DFT (r2SCAN) gives CsCl-type yttrium monoantimonide a V/N of 27 A^3/atom. Measurements on YSb (Fm-3m) find a volume of 29.28 Å³/atom (diffraction).
DFT-PBEsol gives SrAg3Si (P4/nmm) a V/N of 21 A^3/atom.